[r²SCAN+rVV10] In5I4Cl (I4): atomic volume = 36.5 Å^3/atom
[r2SCAN] Sr2AgZn4Sn3 (P-4m2): atomic volume = 23.2 Å^3/atom
[r2SCAN] NaTlTiF6 (sodium thallium titanium fluoride) (P312): atomic volume = 17.6 Å^3/atom
[r2SCAN] VPd8 (I4/mmm): atomic volume = 14.7 Å^3/atom
[r2SCAN] Zr4RhSi (zirconium rhodium silicide) (P4/mcc): atomic volume = 19.6 Å^3/atom
[r2SCAN] Ti3As (titanium arsenide) (P4_2/n): atomic volume = 16.4 Å^3/atom
[r²SCAN+U+rVV10] Cs3Ag2CoCl9 (P-3m1): atomic volume = 25.9 Å^3/atom
[r²SCAN+rVV10] Tl2YGaBr6 (R3): atomic volume = 34.5 Å^3/atom
[r2SCAN] MgFe2Al10 (Cmcm): atomic volume = 15.2 Å^3/atom
[r2SCAN] CsPbRhF6 (cesium lead rhodium fluoride) (Imma): atomic volume = 18.2 Å^3/atom
[r2SCAN] Mg3Ni2Si3 (magnesium nickel silicide) (Cmcm): atomic volume = 15.1 Å^3/atom
[r2SCAN] Pt2TiAl intermetallic (Pmmn): atomic volume = 15.0 Å^3/atom
[r2SCAN] Y4GeAs2 (I-42d): atomic volume = 24.1 Å^3/atom
[r2SCAN] Zr3RuGa3Ge2 (zirconium ruthenium gallium germanide) (P-62m): atomic volume = 17.3 Å^3/atom
[r²SCAN+rVV10] Ra4SiI4 (C2/m): atomic volume = 47.6 Å^3/atom
[r2SCAN] MgHgS2 (R-3m): atomic volume = 24.1 Å^3/atom
[r2SCAN] Ni3In2S2 shandite: atomic volume = 16.1 Å^3/atom
[r2SCAN] Ti7In5 (C2/m): atomic volume = 19.2 Å^3/atom
[r²SCAN+rVV10] C16H16CdN6O8 (P-1): atomic volume = 9.1 Å^3/atom; vs observed: volume 9.49 Å³/atom (173 K, diffraction)
[r2SCAN] La2GaSi3 (lanthanum gallium silicide) (Imm2): atomic volume = 22.2 Å^3/atom
[r2SCAN] Na3Pm2(BO3)3 (Amm2): atomic volume = 11.7 Å^3/atom
[r²SCAN+rVV10] KErS2 (R-3m): atomic volume = 24.9 Å^3/atom; vs observed: volume 25.17 Å³/atom (296 K, diffraction)
[r2SCAN] Mg5Pt4Ga intermetallic (P4/mmm): atomic volume = 16.0 Å^3/atom
[r2SCAN] Pd2Au5In4 intermetallic (P2/m): atomic volume = 18.7 Å^3/atom
[r²SCAN+rVV10] Na4Ge2Se5 (P-1): atomic volume = 24.6 Å^3/atom
[r2SCAN] Pd2Pt3Cu2 intermetallic (C2/m): atomic volume = 14.3 Å^3/atom
[r2SCAN] Zr2TiPt (P4/mmm): atomic volume = 19.4 Å^3/atom
[r2SCAN] Zr2Pd2P3 (C2/m): atomic volume = 16.8 Å^3/atom
[r²SCAN+rVV10] K2TlCeSe4 (potassium thallium cerium selenide) (P2/m): atomic volume = 29.9 Å^3/atom
[r2SCAN] Nb2VRu intermetallic (P4/mmm): atomic volume = 15.7 Å^3/atom
[r2SCAN] Li3PaSn2Se6 (lithium protactinium tin selenide) (C2/m): atomic volume = 24.4 Å^3/atom
[r²SCAN+rVV10] InS (P-6m2): atomic volume = 26.3 Å^3/atom; vs observed: InS (Pnnm): volume 23.29 Å³/atom (diffraction)